Calculated properties

[optB86b-vdW] MoCo2Si3 (R3m): computed band gap = 0.25 eV
[WC] Ni3PtFe3Mn (P4mm), (110) face, 7.3 Å film: computed band gap = 0.00 eV
[TM] TiZrMg4O8 (P-1): computed band gap = 3.10 eV
[B3LYP] PbGe2Si5 (Fmm2): computed band gap = 1.39 eV
[MGGAC] Ge2SeTe (R3m), two-dimensional crystal, 1 layer: computed band gap = 1.08 eV
[HISS+SOC] Ba2SnTe3 (P-3m1), (11-20) surface, 7.1 Å film: computed band gap = 0.96 eV
[hybrid DFT (HSE06)] K2HgSnSe4 (I-42m), (100) surface, 12.0 Å film: computed band gap = 2.62 eV; vs expt.: bulk K2HgSnSe4 (tetragonal): band gap = 2.01 eV
[vdW-DF-C09] ZnAuMg6 (I4/mmm), (100) face, 6.8 Å film: computed band gap = 0.00 eV
[revM06] K2Sb2STe2Se (P1): computed band gap = 2.97 eV
[GW (G0W0 from r2SCAN)] GaAlSe3 (R3c): computed band gap = 1.18 eV
[hybrid DFT (HSE06)] ZnCuAuRh (F-43m), (110) face, 8.5 Å film: computed band gap = 0.00 eV
[hybrid DFT (HSE06)] IrLa3, (100)-cut slab, about 11 Å thick, with Y for the outermost La: computed band gap = 0.00 eV
[hybrid DFT (HSE06)] SnAl4SiTe2 (I-4): computed band gap = 1.56 eV
[hybrid DFT (HSE06)] KHBr2 (I4/mcm), (100) face, 14.5 Å film: computed band gap = 5.57 eV
[DFT (r2SCAN)] SnGa2Te (I-42d): computed band gap = 0.28 eV
[rev-vdW-DF2] GaPd8Te2 (P-1), (001) face, 12.7 Å film: computed band gap = 0.00 eV
[DFT (r2SCAN)] Sn2ZnPdSr, (100)-cut slab, about 9 Å thick (on the ordered crystal's own axes), with Ni for the outermost Pd: computed band gap = 0.00 eV
[DFT (PBEsol)] Mo2WAl (P4/mmm): computed band gap = 0.00 eV
[HISS] Si4CSn2Ge (Cm): computed band gap = 0.00 eV
[hybrid DFT (HSE06)] Ga4InN5 (P1): computed band gap = 2.23 eV; vs expt.: Ga4InN5 (alloy, P63mc): band gap = 2.58 eV (film, 51 nm, band-edge photoluminescence peak)
[DFT (PBEsol)] NaLi2LaP2 (P-3m1), (11-20) surface, 6.4 Å film: computed band gap = 0.78 eV
[DFT (LDA)] cadmium polonide (CdPo) (F-43m): computed band gap = 0.00 eV
[r2SCAN0] Ga3AlPN2As (Pm): computed band gap = 1.51 eV
[hybrid DFT (HSE06)] Sn3Pt2Sc3 (P-62m), (10-10) face, 12.8 Å film: computed band gap = 0.00 eV